According to GFN1-xTB (tight binding), B2 PbTe (under 1.5 GPa pressure) has a cell volume per atom of 25 A^3/atom. In the lab, PbTe (Fm-3m) at ambient pressure shows a volume of 33.60 Å³/atom (diffraction). According to DFT (PBEsol), Cu2HPSe4 (P1) has a cell volume per atom of 19 A^3/atom.